Simulation summary

## TlLaOSe (space group P21/m)
DFT-r2SCAN results
net spin moment: 0.00 Bohr magnetons per atom

## Rb2Sn(BO3)2 (space group R-3m)
DFT-r2SCAN results
volume per atom: 13.6 Å3/atom

## Li2MgF4 (space group P4122)
r2SCAN+rVV10 results
volume per atom: 9.8 Å3/atom

## Mg(OH)2·H2O (space group Pc)
r2SCAN+rVV10 results
crystal density: 2.12 g/cm3
cohesive energy: 4.02 eV atom⁻¹

## Ni3Fe2O6 (space group C2/m)
r2SCAN+U results
volume per atom: 9.9 Å3/atom

## Si3As4O12 (space group R3)
DFT-r2SCAN results
net spin moment: 0.00 Bohr magnetons per atom

## TeO2 (space group Pnma)
DFT-HSE06 results
calculated minimum direct energy gap: 3.32 eV
expt.: TeO2 (alpha-TeO2 (paratellurite), P41212): smallest direct gap 3.79 eV (powder, diffuse reflectance spectroscopy)

## TbGa (space group Cmcm)
DFT-PBE results
crystal density: 7.78 g/cm3
formation energy with respect to competing phases: -37 meV atom⁻¹
density of states at the Fermi level: 0.97 per eV per atom

## CrSeO4 (space group Pm)
DFT-r2SCAN results
largest atomic magnetic moment: 2.34 μ_B
magnetization: 0.00 T
E(lowest non-FM order) − E(FM): -4 meV per magnetic atom

## Mn2Pd4AlSb (space group P4/mmm)
DFT-r2SCAN results
formation energy per atom: -0.59 eV atom⁻¹

## U3BC3 (space group Cmcm)
DFT-r2SCAN results
volume per atom: 14.2 Å3/atom

## K2Cu3FeS4 (space group C222)
DFT-r2SCAN results
volume per atom: 19.4 Å3/atom